{"compound": "monoclinic Pb3GeTeSe3", "space_group": "Cm", "method": "DFT-PBE", "lattice constant a [Å]": 8.997, "lattice constant b [Å]": 8.891, "lattice constant c [Å]": 6.175, "density [g/cm³]": 7.118, "mean distance to the nearest neighbour [Å]": 2.866, "β of the conventional cell [°]": 90.14}
{"compound": "rocksalt nickelous oxide", "system": "at 5 GPa", "method": "DFT-PBE", "remark": "doubtful", "lattice constant a [Å]": 4.129, "density [g/cm³]": 7.046, "mean distance to the nearest neighbour [Å]": 2.065, "shortest distance from O to its first shell of neighbours [Å]": 2.065, "longest distance from O to its first shell of neighbours [Å]": 2.065, "change in volume [%]": -2.258, "experiment": "NiO (fcc, Fm-3m) at ambient pressure: density 6.72 g/cm³; NiO (rock-salt, Fm-3m) at ambient pressure: a = 4.17 Å (paramagnetic phase, approximate)"}
{"compound": "Zn2AsBr", "space_group": "P2", "system": "-0.8% biaxial strain in the (001) plane", "method": "PBE+D3(BJ)", "lattice constant a [Å]": 6.988, "lattice constant b [Å]": 4.076, "lattice constant c [Å]": 9.440, "density [g/cm³]": 5.291, "mean distance to the nearest neighbour [Å]": 2.416, "shortest distance from As to its first shell of neighbours [Å]": 2.370}
{"compound": "orthorhombic Hf3ZrN4", "space_group": "Imm2", "system": "-1% uniaxial strain along [010]", "method": "DFT-r2SCAN", "lattice constant a [Å]": 3.153, "lattice constant b [Å]": 10.75, "lattice constant c [Å]": 5.462, "density [g/cm³]": 12.24, "mean distance to the nearest neighbour [Å]": 2.251, "shortest distance from Hf to its first shell of neighbours [Å]": 2.244}
{"compound": "GaAlO3", "space_group": "R3", "system": "+2.25% biaxial strain in the (0001) plane", "method": "DFT-PBE", "lattice constant a [Å]": 5.108, "lattice constant c [Å]": 13.50, "density [g/cm³]": 4.727, "mean distance to the nearest neighbour [Å]": 1.925, "shortest distance from O to its first shell of neighbours [Å]": 1.894, "longest distance from O to its first shell of neighbours [Å]": 2.232}
{"compound": "WCr2B3", "space_group": "Amm2", "system": "-2% biaxial strain in the (001) plane", "method": "DFT-PBEsol", "lattice constant a [Å]": 8.695, "lattice constant b [Å]": 2.947, "lattice constant c [Å]": 8.150, "density [g/cm³]": 10.18, "mean distance to the nearest neighbour [Å]": 1.960, "shortest distance from B to its first shell of neighbours [Å]": 1.729}
{"compound": "tetragonal Mn6RuPtN2", "space_group": "P4/mmm", "system": "+1.5% biaxial strain in the (001) plane", "method": "DFT-PBEsol", "remark": "doubtful", "lattice constant a [Å]": 3.839, "lattice constant c [Å]": 7.599, "density [g/cm³]": 9.692, "mean distance to the nearest neighbour [Å]": 2.060, "shortest distance from Mn to its first shell of neighbours [Å]": 1.892, "longest distance from Mn to its first shell of neighbours [Å]": 1.925}
{"compound": "bcc metallic silver", "method": "DFT-PBEsol", "lattice constant a [Å]": 3.223, "density [g/cm³]": 10.70, "mean distance to the nearest neighbour [Å]": 2.791, "shortest distance from Ag to another atom [Å]": 2.791, "experiment": "Ag (Fm-3m): density 10.5 g/cm³ (pure)"}
{"compound": "Ca3Mn2O7", "space_group": "Cmc21", "method": "PBE+U", "lattice constant a [Å]": 19.43, "lattice constant b [Å]": 5.325, "lattice constant c [Å]": 5.372, "experiment": "a = 5.242, b = 5.24, c = 19.354 Å (Ruddlesden-Popper n=2, polar orthorhombic A2_1am, ceramic, 207 K, A2_1am setting, powder XRD, on the paper's own axes)"}
{"compound": "monoclinic InGa3O6", "space_group": "Cm", "system": "at 6 GPa", "method": "DFT-PBEsol", "remark": "doubtful", "lattice constant a [Å]": 11.13, "longest distance from Ga to its first shell of neighbours [Å]": 2.075, "change in volume [%]": -9.429}
{"compound": "rhombohedral Mo6Cu7", "space_group": "R-3m", "method": "DFT-PBEsol", "lattice constant a [Å]": 4.774, "lattice constant c [Å]": 25.73, "density [g/cm³]": 10.01, "mean distance to the nearest neighbour [Å]": 2.464, "shortest distance from Mo to its first shell of neighbours [Å]": 2.354, "longest distance from Mo to its first shell of neighbours [Å]": 2.999}
{"compound": "Lu3Sc2N5", "space_group": "R-3m", "method": "DFT-PBE", "lattice constant a [Å]": 3.298, "lattice constant c [Å]": 40.34, "density [g/cm³]": 8.977, "mean distance to the nearest neighbour [Å]": 2.322}
{"compound": "tetragonal TiAuCu2", "space_group": "P4/mmm", "system": "-3% biaxial strain in the (001) plane", "method": "DFT-PBEsol", "lattice constant a [Å]": 3.050, "lattice constant c [Å]": 5.961, "density [g/cm³]": 11.14, "mean distance to the nearest neighbour [Å]": 2.614, "shortest distance from Ti to its first shell of neighbours [Å]": 2.607, "longest distance from Ti to its first shell of neighbours [Å]": 3.050}
{"compound": "orthorhombic Hf2Ti3SiCN3", "space_group": "Imm2", "system": "at 6 GPa", "method": "DFT-PBEsol", "lattice constant a [Å]": 3.106, "lattice constant b [Å]": 4.402, "lattice constant c [Å]": 17.67, "density [g/cm³]": 8.010, "mean distance to the nearest neighbour [Å]": 2.128, "shortest distance from C to its first shell of neighbours [Å]": 2.082}
{"compound": "hexagonal Mg2Cu", "space_group": "P6_222", "method": "DFT-r2SCAN", "lattice constant a [Å]": 5.220, "lattice constant c [Å]": 13.48, "density [g/cm³]": 3.512, "mean distance to the nearest neighbour [Å]": 2.675, "shortest distance from Cu to its first shell of neighbours [Å]": 2.610, "longest distance from Cu to its first shell of neighbours [Å]": 2.710}
{"compound": "trigonal AuCuSnBi", "space_group": "P3m1", "system": "-2% biaxial strain in the (11-20) plane", "method": "DFT-PBE", "lattice constant a [Å]": 4.409, "lattice constant c [Å]": 5.265, "density [g/cm³]": 10.78, "mean distance to the nearest neighbour [Å]": 2.709, "shortest distance from Cu to its first shell of neighbours [Å]": 2.586, "longest distance from Cu to its first shell of neighbours [Å]": 2.866}